Calculated properties

| compound | symmetry | system | lab value | theory | remark | magnetic moment [μB per atom] |
|---|---|---|---|---|---|---|
| Sr₂ScRuO₆ | R3̄, #148 | constrained to the Sr₂LaRuO₆ lattice | - | PBE | - | 0.30 |
| ordered Ba₀.₅Sr₀.₅MnO₃ | P6̄m2, #187 | ferromagnetic (0001) sheets with alternating magnetization | - | SCAN | - | 0.00 |
| PtFeNi₂ | Pmmm, #47 | - | - | LAK | not the ground state | 0.00 |
| thortveitite-type Mn₂V₂O₇ | - | - | - | PBE+U | - | 0.91 |
| FeCoPtNi | Pmmm, #47 | - | Fe0.25Co0.25Ni0.25Pt0.25 (alloy, Fm-3m): saturation moment per atom = 1.456 μB (50 K, isothermal magnetization curve) | RPBE | - | 1.40 |
| B2 MnNi | - | (110) in-plane biaxial strain of +2.4%, no out-of-plane cell relaxation | - | PBE+rVV10L | not the ground state | 0.00 |
| MnS | P6₃/mmc, #194 | [11̄00], [0001] shear strain component = +1.12% | - | WC | - | 0.00 |
| PaCl₄ | I4₁/amd, #141 | constrained to the PaBr₄ lattice | - | r²SCANh+D4 | - | 0.20 |